When CuIn2LiSe4 (alloy, I-42d) is measured, the band gap is 1.5 eV.
Q: What does GW (G₀W₀@r2SCAN) give for CuIn2LiSe4 (space group I-42m, tetragonal)?
A: The theoretical largest energy gap near the Fermi level is 0.754 eV and the theoretical occupied-unoccupied gap is 0.754 eV.

Experiment gives undoped SbI3 (R-3) a band gap of 2.1 eV (single crystal, 295 K, optical absorption).
Q: What does DFT (LDA) give for a substitutional Se impurity at the I site (Se_I) in trigonal antimony triiodide (substitution level 1/24)?
A: The theoretical largest energy gap near the Fermi level is 2.032 eV and the theoretical occupied-unoccupied gap is 0.000 eV.